When Sr4SeS3 (Pm-3m) is calculated with GGA-PBE, the one-third of the trace of the high-frequency dielectric tensor is 4.783, the long-wavelength index of refraction (isotropic average) is 2.187 and the birefringence (ne − no) is 0.000.

When Bi4CsO8RbTl2 (C2) is calculated with GGA-PBE (remark: doubtful), the lattice parameter b is 10.43 Å.

We ran DFT-LDA on S3Se5TaW2Zr (Pm) (remark: doubtful: it includes the strain energy of another functional's geometry) and found that its ΔHf is -0.9 eV/atom.

We ran GGA-PBE on a neutral O vacancy (next to 3 Cd and 1 Mg) in MgCd2ZnO4 (Pm) (32-atom cell, from the pure elements) (remark: doubtful: it includes the strain energy of another functional's geometry) and found that its formation enthalpy is 2.4 eV.

When a (101) slab of lithium palladium hydride Li2PdH4 (I4/mmm) (14.7 Å thin film) is calculated with DFT-LDA, the ionization potential (IP) is 5.6 eV.

When ordered NaCl0.8Br0.2(11-20) (R-3m) (4.0 Å thin film) is calculated with GGA-PBEsol, the specific surface energy is 0.3 J m-2.

When a (10-10) slab of magnesium zinc cadmium oxide Mg3Zn2CdO6 (P31m) (10.0 Å thin film) is calculated with HSEsol, the calculated minimum direct band gap is 3.297 eV.

We ran GGA-PBEsol on a (10-10)-oriented film of zinc sulphide (ZnS) (~10 Å thick, outermost S replaced by Te) and found that its calculated Eg is 0.8 eV.

We ran DFT-LDA on HfZrSe4 (P21/m) and found that its volume per atom is 24 Å^3/atom.

When Li substituting for Na in Na2PtH6 (Fm-3m) (1 in 8) is calculated with HSE06@PBE, the calculated largest energy gap near the Fermi level is 4.402 eV and the calculated ε(lowest unoccupied) − ε(highest occupied) is 4.402 eV.

When WC-type niobium nitride(11-20) (8.8 Å thin film) is calculated with rev-vdW-DF2 (remark: doubtful: it includes the strain energy of another functional's geometry), the specific surface energy is 3.3 J m-2.

We ran DFT-LDA on ordered Ga0.8Al0.2As (Cm) and found that its reciprocal of the direction-averaged inverse hole effective mass is 0.107 m_0.

We ran LDA (VWN) on ordered Al0.75Ga0.25H3 (R-3m) and found that its calculated Eg is 1.7 eV.

We ran GGA-PBEsol on half-Heusler LuNiSb and found that its calculated Eg is 0.2 eV.

We ran GGA-PBEsol on the (010) surface of PtPdSi2 (P21/m) (5.3 Å film) and found that its density of states within about 0.2 eV of the Fermi energy is 0.422 states/eV per atom.

We ran PET-MAD-S 1.6 (machine-learned potential) on Br2ClCsSr (Pm) and found that its shear modulus (VRH average) is 8.47 GPa, its polycrystalline Young's modulus (Hill) is 21.87 GPa, its ω_max(Γ) of the simulation cell is 242.7 1/cm, its VRH Poisson's ratio is 0.291, its vL (polycrystal) is 2.902 km s⁻¹ and its transverse wave speed cT in a polycrystalline solid is 1.577 km s⁻¹.

We ran r2SCAN meta-GGA on the Vac_In⁰ defect in indium antimonide (InSb) (32-atom supercell, In-rich conditions) and found that its formation enthalpy is 3.0 eV.

When CGe7 (P-43m) is calculated with GGA-PBEsol (remark: doubtful: it includes the strain energy of another functional's geometry), the alloy formation energy referenced to the Fd-3m phases of carbon and germanium is 316.2 meV per atom.

We ran HSE06@PBE on a (11-20) slab of lithium niobium bismuth oxide Li2NbBiO6 (R-3) (10.4 Å thin film) and found that its calculated minimum direct band gap is 2.454 eV.

We ran GGA-PBE on the Vac_Se⁰ defect (site 4 of 4) in MgSSeZn (P3m1) (supercell size: 48 atoms) and found that its calculated largest energy gap near the Fermi level is 1.572 eV and its calculated ε(lowest unoccupied) − ε(highest occupied) is 1.572 eV.

When the molybdenum aluminum germanide MoAlGe (P3_212) is calculated with GGA-PBEsol, the density of states within about 0.4 eV of the Fermi energy is 0.477 states/eV per atom.

We ran optB88-vdW on BaAg2Ga (R-3m) and found that its density of states within about 0.2 eV of the Fermi energy is 0.549 states/eV per atom and its Fermi-surface average of vF is 5.675 10⁵ m/s.

When ordered AlAs0.75P0.25 (P-43m) is calculated with r2SCAN meta-GGA, the calculated largest energy gap near the Fermi level is 1.726 eV and the calculated ε(lowest unoccupied) − ε(highest occupied) is 1.726 eV.

When intermetallic Na2PdAuPb2 (F222) is calculated with GGA-PBEsol, the density of states within about 0.4 eV of the Fermi energy is 0.333 states/eV per atom and the mixing enthalpy with respect to Fmmm NaAuPb and Fmmm NaPdPb is -6.887 meV per atom.

When TiSiO4 (Cmmm) is calculated with GGA-PBEsol, the lattice parameter a is 6.238 Å, the lattice parameter b is 6.295 Å and the c is 2.783 Å.

We ran MS2 on the (100) surface of monoclinic CoGe (C2/m) (5.7 Å film) (remark: doubtful: it includes the strain energy of another functional's geometry) and found that its specific surface energy is 2.2 J m-2.

When ordered Hf0.5Ti1.5N(010) (Amm2) (10.4 Å thin film) is calculated with rev-vdW-DF2, the density of states within about 0.2 eV of the Fermi energy is 0.761 states/eV per atom.

We ran GGA-PBE on the (100) surface of FeB-type TiSi (Pnma) (13.1 Å film) and found that its specific surface energy is 2.3 J m-2.

When MoCoB (Pnma) is measured, the volume is 10.39 Å³/atom (diffraction). We ran GGA-PBEsol on the molybdenum cobalt boride MoCoB (P-62m) and found that its volume per atom is 10 Å^3/atom.

We ran GGA-PBE on a (100) slab of lithium phosphide LiP5 (Pna2_1) (10.5 Å thin film) and found that its CBM depth below vacuum is 3.8 eV.

We ran DFT-LDA on an atomically thin sheet of BrC2IY2 (Cm) (2L) (remark: doubtful) and found that its cleavage energy is 0.2 J m-2.

When a (010) slab of lead tin oxide PbSn3O8 (Cmmm) (6.9 Å thin film) is calculated with PET-MAD-S 1.6 (machine-learned potential), the specific surface energy is 1.0 J m-2.